{"formula": "Ba₃Sc₂Cr₂As₂O₅", "sg": "#139", "xc": "hybrid DFT (HSE06)", "calculated band gap [eV]": 0.00}
{"formula": "HfTiO₄", "sg": "#2", "measured": "HfTiO4 (orthorhombic, Pbcn): optical gap 3.42 eV (film, annealed, indirect allowed transition, XPS Hf:Ti 0.38:0.62, optical absorption)", "xc": "hybrid DFT (HSE06)", "calculated band gap [eV]": 4.92}
{"formula": "GdFeO3-type BaZrS₃", "measured": "band gap 1.78 eV (powder, diffuse reflectance)", "xc": "hybrid DFT (HSE06)", "calculated band gap [eV]": 1.80}
{"formula": "Ba₂SnOF₆", "sg": "#9", "xc": "hybrid DFT (HSE06)", "calculated band gap [eV]": 6.13}
{"formula": "Zr2V3Ru", "sg": "R-3m", "xc": "DFT (r2SCAN)", "calculated band gap [eV]": 0.00}
{"formula": "LaMgMnSnO6", "sg": "Pc", "xc": "hybrid DFT (HSE06)", "calculated band gap [eV]": 3.00}
{"formula": "KPSe₂S", "sg": "#71", "xc": "r²SCAN+rVV10", "calculated band gap [eV]": 1.28}
{"formula": "dittmarite-type KNiPO₄·H₂O", "xc": "hybrid DFT (HSE06)", "calculated band gap [eV]": 5.53}
{"formula": "BaSr₂Pd₉", "sg": "#166", "xc": "DFT (r2SCAN)", "calculated band gap [eV]": 0.00}
{"formula": "Tl₂Ca₃Cl₈", "sg": "#12", "xc": "r²SCAN+rVV10", "calculated band gap [eV]": 5.08}
{"formula": "Ca₂Pd₆Ge", "sg": "#164", "xc": "hybrid DFT (HSE06)", "calculated band gap [eV]": 0.00}
{"formula": "Rb₃PbCr₂Br₉", "sg": "#8", "xc": "hybrid DFT (HSE06)", "calculated band gap [eV]": 1.83}